First-principles data

[DFT (r2SCAN)] double perovskite NbInBa2O6: formation energy = -2.90 eV per atom
[r²SCAN+U] FeLaCaSbO6 (P1): formation energy = -2.62 eV per atom
[DFT (r2SCAN)] IrErGe (Pnma): formation energy = -1.02 eV per atom
[r²SCAN+rVV10] Sb3Te2S8 (C2/m): formation energy = -0.06 eV per atom
[DFT (PBEsol)] Ti2Sc2O7 (C2/m): formation energy = -3.35 eV per atom
[DFT (r2SCAN)] Ni5Sc9Ge8 (Immm): formation energy = -0.82 eV per atom
[DFT (r2SCAN)] PdIr2Sc4 (R-3m): formation energy = -0.98 eV per atom
[r²SCAN+D4] Th2SeI2 (R-3m): formation energy = -1.44 eV per atom
[DFT (r2SCAN)] Au3In (Pmmn): formation energy = -0.14 eV per atom
[hybrid DFT (HSE06)] Bi3LuO6 (R-3): formation energy = -1.69 eV per atom
[DFT (r2SCAN)] Fe6ZrGe6 (P6/mmm): formation energy = -0.21 eV per atom
[r²SCAN+rVV10] AlSiTe3 (P-31m): formation energy = -0.33 eV per atom
[DFT (r2SCAN)] Zn5Ni5Sr2 (Cmmm): formation energy = -0.19 eV per atom
[r²SCAN+rVV10] Mg2Si (Fm-3m): formation energy = -0.20 eV per atom; vs experiment: formation enthalpy = -0.23 eV/atom
[r²SCAN+rVV10] gamma-AlBaF5: formation energy = -4.11 eV per atom
[DFT (r2SCAN)] W2SiB2 (P4/mbm): formation energy = -0.15 eV per atom
[r²SCAN+U] CuSr2O3 (Immm): formation energy = -2.38 eV per atom
[DFT (r2SCAN)] PtSc2Ge (P2_1/m): formation energy = -1.15 eV per atom
[optB86b-vdW] orthorhombic MoB: formation energy = -0.50 eV per atom; vs experiment: MoB (phase not stated): formation enthalpy = -21 kcal/mol (298 K)
[DFT (r2SCAN)] chalcopyrite ZnSiSb2: formation energy = -0.03 eV per atom
[r²SCANh] beta-Bi2O3: formation energy = -1.24 eV per atom; vs experiment: Bi2O3 (monoclinic, P21/c): formation enthalpy = -574 kJ/mol (298 K)
[PBE0] Sn2Cs3I7 (I4/mmm): formation energy = -1.15 eV per atom
[r²SCAN+rVV10] TbS2 (P4/nmm): formation energy = -2.00 eV per atom
[r²SCAN+rVV10] SrZnAsF (P4/nmm): formation energy = -2.14 eV per atom
[DFT (r2SCAN)] Y4AsS2 (Cmcm): formation energy = -1.77 eV per atom
[rev-vdW-DF2] Th2Rh2Cd (P4/mbm): formation energy = -0.78 eV per atom
[DFT (r2SCAN)] AlY3C (Pm-3m), NSP calculation: formation energy = -0.54 eV per atom
[DFT (r2SCAN)] Ga2FeZr6 (P-62m): formation energy = -0.35 eV per atom
[DFT (r2SCAN)] CdBeS2 (Pna21): formation energy = -0.99 eV per atom
[DFT (r2SCAN)] La5CS4 (C2/m): formation energy = -2.02 eV per atom
[DFT (r2SCAN)] Nb2ZnSr3O9 (P-3m1): formation energy = -3.01 eV per atom
[r²SCAN+rVV10] sylvanite AuAgTe4: formation energy = -0.08 eV per atom